DFT (PBE) gives a substitutional As impurity at the Si site (next to 3 Ge, 2 Si and 5 W) in orthorhombic W3GeSi5 [Fmm2] (1 in 15) a lattice constant a of 4.608 Å, a lattice constant b of 13.83 Å, a lattice constant c of 7.978 Å, a mean distance from the doped site to its 10 nearest neighbours of 2.687 Å and a change in volume per atom of 0.969 %.
DFT-LDA predicts that rhombohedral bismuth selenide has a volume of 27 Å³ per atom. Experiment gives Bi2Se3 (R-3m) a volume of 28.38 Å³/atom (diffraction).